Compound & Space group & System & Method & Remark & Calculated energy band gap [eV] & experimental value \\
\hline
Zr$_{2}$PtSi$_{2}$ & P4/mbm & (100)-oriented surface, 9.5 Å film & LDA & - & 0.00 & - \\
In$_{4}$GaAs$_{2}$Sb$_{3}$ & Imm2 & (100)-oriented surface, 8.9 Å film & r2SCAN+D3(BJ) & - & 0.90 & - \\
Li$_{2}$O & Fm-3m & (110)-oriented surface, 14.6 Å film & GW (G0W0 from PBE) & doubtful & 5.81 & bulk Li2O (Fm-3m): band gap 8.0 eV \\
La$_{4}$AgAl & P4/mmm & (110)-oriented surface, 10.9 Å film & r2SCAN+SOC & - & 0.00 & - \\
AgCu9 & Cmmm & (100) surface, 5.5 Å film & r2SCAN+SOC & - & 0.00 & - \\
half-Heusler TiNiGe & F-43m & - & PBE0 & - & 1.53 & - \\
Fe2Ge & - & (10-10) film, about 11 Å thick, with Pt for the outermost Fe & HSE & - & 0.00 & - \\
Mg2Cd3Se2Te3 & Imm2 & (010) surface, 4.5 Å film & HSE & - & 2.75 & - \\
RuCu$_{5}$ & C2/m & - & HSE & - & 0.00 & - \\
Hf$_{2}$As & P-62m & (10-10)-oriented surface, 18.7 Å film & HSE12 & - & 0.00 & - \\
Cd2ZnTe3 & C2 & (100) surface, 6.7 Å film & HSE & - & 2.36 & - \\
La$_{8}$AuZn$_{2}$ & C2/m & (110)-oriented surface, 10.0 Å film & r2SCAN+D3(BJ) & - & 0.00 & - \\